Computed values

Ni$_3$Fe [I4/mmm, No. 139]
functional: PBE
volume: 11.1 Å³/atom
measured: Ni3Fe (Pm-3m): volume 11.14 Å³/atom (diffraction)

ordered SnS$_{1.5}$Se$_{0.5}$ [Pm, No. 6], sheet, 2-layer-thick film
functional: PBE+D3(BJ)
cleavage energy: 0.34 J/m2

ilmenite (TiFeO$_3$), (0001)-oriented surface, slab thickness = 9.2 Å
functional: PBEsol
work function: 4.32 eV

sulfur (S) [P3$_2$21, No. 154], substitutional P, substituted fraction x = 1/27
functional: r2SCAN
net spin moment of the cell: 1 μB
largest spin moment on one atom: 0.286 μB

NbVO4 [I41md]
functional: PBE+U
largest spin moment on one atom: 1.790 μB

Zr5Te4 [I4/m], (110) surface, 7.6 Å film
functional: PBEsol
density of states within about 0.2 eV of the Fermi level: 0.481 states/eV per atom

theta-Al$_2$Cu [I4/mcm, No. 140], (1 0 1)-oriented surface, slab thickness = 7.6 Å
functional: PBE
density of states within about 0.2 eV of the Fermi level: 0.374 states/eV per atom

ordered Sc$_{0.8}$Al$_{0.2}$N [C2/m, No. 12]
functional: PBE
formation energy: -1.72 eV/atom

ordered Hf$_{0.5}$Zr$_{0.5}$N [P4/mmm, No. 123]
functional: PBE
lowest optical phonon at the zone centre (negative if imaginary): 171.8 cm⁻¹

Y4As2S3 [P-6m2], Zr substituting for Y (6-fold site), 1 in 12
functional: r2SCAN
lattice constant a: 8.234 Å
lattice constant c: 3.841 Å
mean distance from the doped site to its 6 nearest neighbours: 2.574 Å
change in volume per atom: -2.033 %

molybdenum mononitride (MoN) [P6$_3$/mmc, No. 194], (11$\bar{2}$0)-oriented surface, slab thickness = 7.0 Å
functional: PBE
density of states within about 0.2 eV of the Fermi level: 0.591 states/eV per atom

Ga$_2$Se$_2$Te [R$\bar{3}$m, No. 166]
functional: PET-OMat-S (machine-learned potential)
remark: doubtful: it includes the strain energy of another functional's geometry
formation energy: -0.33 eV/atom

ordered SnSe$_{0.5}$Te$_{0.5}$ [R$\bar{3}$m, No. 166], (11$\bar{2}$0)-oriented surface, slab thickness = 4.4 Å
functional: LDA
ionization energy: 5.09 eV

BiSbS$_3$ [C2/m, No. 12], sheet, layer count 1
functional: PBE+D3
calculated smallest direct gap: 1.345 eV

zinc-blende GaP [F-43m], neutral Ga-on-P antisite, 32-atom cell, P-rich
functional: r2SCAN+D3(BJ)-ATM
remark: doubtful: it includes the strain energy of another functional's geometry
formation energy: 4.07 eV

CaHfPt2 [Amm2], (010) surface, 8.5 Å film
functional: PBEsol
remark: doubtful: it includes the strain energy of another functional's geometry
surface energy: 1.59 J/m2

ordered Sc$_{0.5}$In$_{0.5}$N [P4/mmm, No. 123], (1 1 0)-oriented surface, slab thickness = 11.4 Å
functional: PBE
remark: doubtful: the gap is so narrow that the bands may be crossed or inverted
calculated smallest direct gap: 0.631 eV

SnZnTe$_2$ [R3m, No. 160], sheet, layer count 1
functional: PBE+D3(BJ)
cleavage energy: 0.38 J/m2

Ti2CN [R-3m], neutral C-on-N antisite, 28-atom cell, from the pure elements
functional: LDA
remark: doubtful: it includes the strain energy of another functional's geometry
formation energy: 2.41 eV

L10 PtFe, (1 1 0)-oriented surface, slab thickness = 7.6 Å
functional: AM05
net magnetic moment: 1.71 μB/atom

YInAl10N12 [P-1]
functional: PET-OMat-S (machine-learned potential)
bulk modulus: 222 GPa

rock-salt zirconium nitride
functional: PET-MAD-S 1.6 (machine-learned potential)
formation energy: -1.98 eV/atom
measured: formation enthalpy -365.5 kJ/mol (298 K)

Ga$_3$AlAs$_3$Sb [Cm, No. 8], (0 1 0)-oriented surface, slab thickness = 4.1 Å
functional: vdW-DF
remark: doubtful: it includes the strain energy of another functional's geometry
surface energy: 0.45 J/m2

Ga$_2$InAsSb$_2$ [P3m1, No. 156], (11$\bar{2}$0)-oriented surface, slab thickness = 6.5 Å
functional: revPBE+D3
calculated smallest direct gap: 0.443 eV